| Crystal | Symmetry | System | Method | Remark | Result | measured |
|---|---|---|---|---|---|---|
| TlCs4Cl5 | I4 | under uniaxial strain of -2.4% in the [100] direction | DFT (PBEsol) | - | cell volume per atom 38.8 A^3/atom | - |
| Eu3Mg2Cu2P4 | P-3m1 | on the lattice of Ba3Mg2Cu2P4 | DFT (r2SCAN) | - | magnetization M 1.91 Bohr magnetons per atom | - |
| CdGa4 | C2/m | - | hybrid DFT (HSE06) | - | computed bandgap 0.00 eV | - |
| Cd3ZnBa | I4mm | - | HISS | without LO-TO splitting | highest optical phonon frequency at Γ 127 cm⁻¹ | - |
| Cd3BaSe4 | P63/mmc | - | DFT (PBEsol) | - | computed E_g (direct) 0.517 eV | - |
| Zn4BeMgS6 | P3m1 | - | LAK | - | computed bandgap 3.54 eV | - |
| RuGe | R-3m | - | DFT (r2SCAN) | - | basal-plane ρλ 6.471 10⁻¹⁶ Ω m²; (ρλ)_c 7.745 10⁻¹⁶ Ω m² | - |
| AgPt2Ru | P4/mmm | - | WC | - | N(E) within ~0.2 eV of E_F 1.042 states/eV per atom; average v_F 3.545 10⁵ m/s | - |
| Pt2YMg | Fm-3m | - | DFT (r2SCAN) | without LO-TO splitting | highest optical phonon frequency at Γ 241 cm⁻¹ | - |
| ordered Mg0.5Zn0.25Cd0.25Te | Pm | - | DFT (PBEsol) | - | cell volume per atom 32.1 A^3/atom | - |
| ordered AlAs0.8Sb0.2 | I-4m2 | - | PET-OMat-S (machine-learned potential) | without LO-TO splitting | highest optical phonon frequency at Γ 373 cm⁻¹ | - |
| NaSc2BiO6 | R3 | - | DFT (r2SCAN) | - | crystallographic density D_x 5.449 g/cm3; nearest-neighbor distance averaged over all atoms 2.091 Å; cell parameter a 5.481 Å; unit cell dimension c 14.69 Å; avg. 1NN shell distance (Sc site) 2.126 Å | - |
| scheelite-type YVO4 | I41/a | - | PBE0 | - | computed E_g (direct) 5.151 eV | YVO4 (zircon, I41/amd): band gap 3.8 eV (single crystal, optical absorption and reflectance) |
| AgCu3Cl4 | I-42m | under biaxial strain of +0.8% in the (001) plane | GW (G₀W₀@HSE06) | - | computed E_g (direct) 2.456 eV | - |
| Ta2ZrTiSi2 | C2/m | - | r2SCAN-L | - | N(E) within ~0.4 eV of E_F 0.621 states/eV per atom | - |
| CoRuLaB2 | I-4m2 | - | HSE12s | - | bulk modulus B 130 GPa | - |
| 1T-HfS2 | P-3m1 | at 1 GPa | rVV10 | without LO-TO splitting | highest optical phonon frequency at Γ 329 cm⁻¹ | HfS2 (P-3m1) at ambient pressure: highest zone-centre phonon 338 cm⁻¹ (Raman at room temperature) |
| ordered AgIn0.5Al0.5O2 | P-3m1 | - | MACE-MPA-0+D3(BJ) (machine-learned potential) | - | cell volume per atom 13.0 A^3/atom | - |
| ReTiSeTe3 | P3m1 | - | LDA (VWN) | doubtful | largest single-site spin moment (m_max) 0.000 μ_B | - |
| Al3NiRu2 | P4/mmm | - | hybrid DFT (HSE06) | - | minimum optical phonon frequency ω_min at the Γ point (imaginary modes negative) 122.4 cm⁻¹ | - |
| GaCu2Zr | Fm-3m | uniaxial strain ∥ [111]: -2.25%, transverse dimensions constant | hybrid DFT (HSE06) | without LO-TO splitting | highest optical phonon frequency at Γ 228 cm⁻¹ | - |
| double perovskite La2MgGeO6 | - | at 20 GPa | DFT (LDA) | - | computed E_g (direct) 4.464 eV | - |
| BiAs3S6 | P21/m | - | DFT (LDA) | - | hole effective mass (harmonic mean over directions) 0.766 mₑ | - |
| Zn3Al | R-3m | - | hybrid DFT (HSE06) | doubtful: it relaxed to a cell whose proportions differ from the given one's by over 8%; without LO-TO splitting | highest optical phonon frequency at Γ 284 cm⁻¹ | - |
| Bi2Te3 | C2/m | - | vdW-DF2 | - | cell volume per atom 40.9 A^3/atom | Bi2Te3 (R-3m): volume 33.87 Å³/atom (diffraction) |
| Al2ZrO5 | Cmcm | +0.5% biaxial strain in the (001) plane | OFR2 | - | E(ε) − E(0) 0.469 meV per atom; mean in-plane stress σ_∥ (positive = tensile) 1.504 GPa | - |
| TiPbSc2O6 | R3 | under biaxial strain of +2.4% in the (0001) plane | DFT (PBEsol) | without LO-TO splitting | highest optical phonon frequency at Γ 645 cm⁻¹ | - |
| ordered SeIBr0.5Cl0.5 | P1 | - | HSE06+D3(BJ) | - | cell volume per atom 34.7 A^3/atom | - |
| MgCa2PAs | Cmc21 | - | DFT (PBEsol) | - | computed bandgap 1.24 eV | - |
| magnesium orthosilicate | Fd-3m | ε_biax = +3% in the (110) plane, all other strains zero | r2SCAN+D4 | - | minimum optical phonon frequency ω_min at the Γ point (imaginary modes negative) 179.8 cm⁻¹; orientationally averaged electronic relative permittivity ε_r,∞ 2.929; directionally averaged long-wavelength refractive index 1.711 | unstrained Mg2SiO4 (forsterite): refractive index 1.67 (at 589 nm, single value for birefringent crystal) |
| RuSi | Immm | - | DFT (LDA) | - | E_form -0.61 eV/atom | RuSi (phase not stated): formation enthalpy -67 kJ/mol (298 K) |
| Mg4ZnS2Te3 | R3m | - | DFT (r2SCAN) | - | crystallographic density D_x 3.608 g/cm3; nearest-neighbor distance averaged over all atoms 2.571 Å; cell parameter a 4.288 Å; unit cell dimension c 52.84 Å; average distance from the Mg site to its 4 nearest neighbors 2.636 Å | - |